Calculated properties

formula & space group & system & functional & result & observed \\
\hline
tetragonal ScSn$_2$ & I4$_1$/amd & - & PBE & a-axis lattice constant 4.279 Å; lattice constant c 31.20 Å & a = 4.233, c = 31.039 Å (293 K) \\
L12 Au$_3$Pd & - & - & PBE & a-axis lattice constant 4.101 Å & - \\
Fe7Mo6 & R-3m & V substituting for Mo (15-fold site), 16.7% V & LDA & a-axis lattice constant 4.631 Å; lattice constant c 25.08 Å; mean distance between the dopant and its 15 nearest neighbours 2.762 Å; ΔV$_{atom}$/V$_{atom}$ -1.278 % & - \\
trigonal CIn$_2$S & P3m1 & - & PBEsol & a-axis lattice constant 3.783 Å; lattice constant c 6.607 Å; mass density 5.550 g/cm^3; mean nearest-neighbor separation 2.266 Å; shortest interatomic distance 2.147 Å & - \\
MoNbS4 & - & sheet & PBE & a-axis lattice constant 3.281 Å; b 5.688 Å; mean nearest-neighbor separation 2.432 Å; thickness between the outermost atoms 3.124 Å; avg. distance from Nb to its 6 NNs 2.465 Å & - \\
trigonal ordered WS$_{1.5}$Se$_{0.5}$ & P-3m1 & - & PBE+D3(BJ) & a-axis lattice constant 3.184 Å; lattice constant c 24.61 Å & - \\
cubic F$_2$Sr & - & - & PBEsol & a-axis lattice constant 5.767 Å; mass density 4.349 g/cm^3; mean nearest-neighbor separation 2.497 Å; shortest interatomic distance 2.497 Å & a = 5.79 Å (fluorite), density 4.24 g/cm³ (fluorite) \\
SnSi2 & Imm2 & - & PBE & a-axis lattice constant 4.137 Å; b 12.41 Å; lattice constant c 5.871 Å; mass density 3.854 g/cm^3; mean nearest-neighbor separation 2.455 Å; minimum interatomic distance excluding H atoms 2.368 Å & - \\
trigonal ordered Ga$_{0.5}$Al$_{0.5}$P$_{0.5}$As$_{0.5}$ & P3m1 & S$_\text{As}$, 1/9 substitution & r2SCAN & a-axis lattice constant 3.916 Å; lattice constant c 6.473 Å; mean distance between the dopant and its 4 nearest neighbours 2.449 Å; ΔV$_{atom}$/V$_{atom}$ -0.339 % & - \\
orthorhombic Mg$_3$O$_7$Ti$_2$ & Cmc2$_1$ & vanadium on the Ti site, with 12.5% vanadium & r2SCAN & a-axis lattice constant 17.67 Å; b 5.125 Å; lattice constant c 5.312 Å; mean distance between the dopant and its 6 nearest neighbours 1.939 Å; ΔV$_{atom}$/V$_{atom}$ -0.405 % & - \\
hexagonal La2O3 & P-3m1 & Ba substituting for La, 1 in 12 & PBE & a-axis lattice constant 3.967 Å; lattice constant c 6.211 Å; mean distance between the dopant and its 7 nearest neighbours 2.738 Å; ΔV$_{atom}$/V$_{atom}$ 1.953 % & - \\
cubic AuPt$_7$ & Fm-3m & Pd$_\text{Pt}$ (next to 2 Au and 10 Pt), with 3.57% palladium & PBEsol & a-axis lattice constant 7.870 Å; mean distance between the dopant and its 12 nearest neighbours 2.780 Å; ΔV$_{atom}$/V$_{atom}$ -0.130 % & - \\
zinc-blende AlAs & F-43m & - & PBE & a-axis lattice constant 5.732 Å; mass density 3.593 g/cm^3; mean nearest-neighbor separation 2.482 Å; avg. distance from Al to its 4 NNs 2.482 Å & a = 5.661 Å (zincblende, 298 K), density 3.76 g/cm³ (cubic, 300 K) \\
cubic GeRu & Pm-3m & - & PBE & a-axis lattice constant 3.035 Å & - \\
InAl3 & P63/mmc & - & PBE & a-axis lattice constant 5.925 Å; lattice constant c 5.141 Å; mass density 4.159 g/cm^3; mean nearest-neighbor separation 2.887 Å; shortest interatomic distance 2.862 Å & - \\
monoclinic ordered Cd$_{0.75}$Zn$_{0.25}$Se & Pc & - & r2SCAN & a-axis lattice constant 6.964 Å; b 8.524 Å; lattice constant c 7.344 Å; mass density 5.474 g/cm^3; mean nearest-neighbor separation 2.555 Å; conventional-cell β 90.02 deg & - \\
monoclinic GeN$_4$SiSn & Pm & C$_\text{N}$ (site 8 of 8), with 12.5% carbon & PBEsol & a-axis lattice constant 8.063 Å; b 3.166 Å; lattice constant c 8.195 Å; mean distance between the dopant and its 3 nearest neighbours 1.907 Å; ΔV$_{atom}$/V$_{atom}$ 2.743 % & - \\
orthorhombic Ba$_2$Sn & Pnma & - & PBE & a-axis lattice constant 8.839 Å; b 5.687 Å; lattice constant c 10.70 Å; mass density 4.856 g/cm^3; mean nearest-neighbor separation 3.543 Å; shortest interatomic distance 3.503 Å & - \\
tetragonal B$_2$Ir$_2$Zn & I4/mmm & - & PBEsol & a-axis lattice constant 2.962 Å; lattice constant c 12.56 Å; mass density 14.21 g/cm^3; mean nearest-neighbor separation 2.221 Å; shortest interatomic distance 2.094 Å & a = 2.963, c = 12.621 Å (diffraction) \\
HfTiS2Se2 & P2/m & - & r²SCAN+D3(BJ) & a-axis lattice constant 5.987 Å; b 3.589 Å; lattice constant c 6.211 Å; mass density 5.581 g/cm^3; mean nearest-neighbor separation 2.499 Å; conventional-cell β 91.36 deg & - \\
trigonal C$_5$GeSi$_5$Sn & P3m1 & - & PBEsol & a-axis lattice constant 3.226 Å; lattice constant c 16.70 Å & - \\
monoclinic Cd$_5$HgS$_6$ & Pm & In$_\text{Cd}$ (site 1 of 5), 1/10 substitution & r2SCAN & a-axis lattice constant 7.256 Å; b 4.187 Å; lattice constant c 10.25 Å; mean distance between the dopant and its 4 nearest neighbours 2.520 Å; ΔV$_{atom}$/V$_{atom}$ 1.430 % & - \\
orthorhombic ordered Mo$_{0.75}$W$_{0.25}$S$_2$ & Imm2 & - & rVV10 & a-axis lattice constant 3.215 Å; b 24.87 Å; lattice constant c 5.569 Å & - \\
monoclinic O$_4$SiTi & C2 & Al$_\text{Si}$, 1/6 substitution & PBEsol & a-axis lattice constant 5.621 Å; b 9.735 Å; lattice constant c 9.149 Å; mean distance between the dopant and its 4 nearest neighbours 1.743 Å; ΔV$_{atom}$/V$_{atom}$ 1.763 % & - \\